Computed values

Within GW (G₀W₀@PBE), Zr3HfO8 (P-4m2) (+0.75% biaxial strain in the (001) plane) is found to have a calculated band gap of 5.51 eV.
Within GW (G₀W₀@PBE), zinc-blende GaN (F-43m) is found to have a calculated band gap of 2.59 eV. When it is measured, the band gap is 3.3 eV (zincblende, 0 K, direct).
An atomically thin sheet of MgGeI₄ was studied in DFT (PBEsol), where its calculated band gap equals 2.41 eV.
B1 silver bromide (at 2 GPa) was studied in GW (G₀W₀@PBE), where its calculated band gap equals 1.75 eV. As measured, AgBr (Fm-3m) at ambient pressure has a band gap of 2.68 eV.
hexagonal germania ((112̄0) in-plane biaxial strain of +0.75%) was studied in DFT (PBE), where its calculated band gap equals 3.20 eV. Experimentally, unstrained GeO2 (hexagonal, quartz type, P3121) has a band gap of 6.6 eV.
Within GW (G₀W₀@PBEsol), lanthanum yttrium oxide (P3m1) is found to have a calculated band gap of 5.89 eV.
Within HSEsol, Sn₂SrPbSe₆ (Imm2) is found to have a calculated band gap of 0.30 eV.
Sn₅S₃Se₂ (Imm2) (using the Pb₅S₃Se₂ cell parameters) was studied in DFT (PBE), where its calculated band gap equals 0.27 eV. Experimentally, SnS0.60Se0.40 (alloy, Pnma) has a band gap of 1.13 eV (nanostructure, diffuse reflectance).
cubic LaAlO3 (Pm-3m) (at 6 GPa) was studied in GW (G₀W₀@PBE), where its calculated band gap equals 4.88 eV. When LaAlO3 (rhombohedral perovskite, R-3c) at ambient pressure is measured, the band gap is 5.5 eV (single crystal, 300 K, VUV optical absorption).
Within HSE06 hybrid DFT, CdPb₃SSe₃ (R3m) is found to have a calculated band gap of 0.90 eV.
SnK₂GeCl₆ (P4/mmm) (at 2 GPa) was studied in HSE06+D3(BJ), where its calculated band gap equals 0.00 eV.
Sn₅Si₇ (Cm) ((001) in-plane biaxial strain of +2%) was studied in r2SCAN meta-GGA (remark: doubtful: the gap is so narrow that the bands may be crossed or inverted), where its calculated band gap equals 0.05 eV.
LiGaAsCl (I212121) was studied in HSE06 hybrid DFT, where its calculated band gap equals 1.91 eV.
Within GW (G₀W₀@PBE), Al₂YN₃ (P3m1) is found to have a calculated band gap of 3.13 eV.
Within DFT (PBEsol), a sheet of WMoS4 (-0.75% biaxial strain in its plane) is found to have a calculated band gap of 1.82 eV.
Within revPBE, an atomically thin sheet of BiSbSe₃ (in-plane strain: +1.2%, biaxial) is found to have a calculated band gap of 0.52 eV.
Within DFT (PBE), GaInN₂ (P3m1) (remark: doubtful: the gap is so narrow that the bands may be crossed or inverted) is found to have a calculated band gap of 0.13 eV. Experiment gives In0.5Ga0.5N (alloy, wurtzite, P63mc) a band gap of 1.75 eV (film, 295 K, optical absorption).
Al₄YN₅ (I4/mmm) was studied in r2SCAN meta-GGA, where its calculated band gap equals 1.16 eV.
Within GW (G₀W₀@PBE), SiGeN2F2 (Cmmm) (at 6 GPa) is found to have a calculated band gap of 3.15 eV.
Within PBE+U, Fe₂BiMnO₆ (R3) (remark: not the ground state) is found to have a calculated band gap of 0.00 eV.
Ag₃LiCl₂Br₂ (P4mm) was studied in GFN1-xTB (tight binding), where its calculated band gap equals 1.52 eV.
Within HSE06@PBE, Al₂Ga₃InN₆ (P3m1) ((112̄0) in-plane biaxial strain of +2%) is found to have a calculated band gap of 1.91 eV.
Hg₄CdSeTe₄ (R3̄m) was studied in PBEsol+SOC, where its calculated band gap equals 0.00 eV.
anatase-type zirconium dioxide was studied in HSE03, where its calculated band gap equals 5.32 eV. Experiment gives ZrO2 (phase not stated) a band gap of 5.8 eV (indirect).
SrAl2ZrO6 (P4/mmm) (at 6 GPa) was studied in HSE06@PBE, where its calculated band gap equals 3.66 eV.
Within PBE0@PBE, Al₄Ga₂As₃Sb₃ (Cm) (+6.75% [100]/[010] shear strain) is found to have a calculated band gap of 1.40 eV.
Within SCAN, PbHgSSe (P4/mmm) is found to have a calculated band gap of 0.00 eV.
Within HSE06 hybrid DFT, anti-CdCl2-type Cs2O (R-3m) (+2% biaxial strain in the (0001) plane, other dimensions held) is found to have a calculated band gap of 1.78 eV. When Cs2O (R-3m) is measured, the band gap is 2.0 eV (n-type).
GeSc2Se2Te2 (Imm2) (-3.6% uniaxial strain along [001]) was studied in r2SCAN meta-GGA, where its calculated band gap equals 0.66 eV.
NbP (P63/mmc) (started as wurtzite) was studied in DFT-LDA, where its calculated band gap equals 0.00 eV. Experiment gives NbP (I41md) a band gap of 0 eV (a metal, no gap).
Within DFT-LDA, NbSeTe (P-3m1) (on the lattice of MoSeTe) is found to have a calculated band gap of 0.00 eV.
Within DFT (PBEsol), Ba2NiCl4I2 (I4/mmm) is found to have a calculated band gap of 0.32 eV.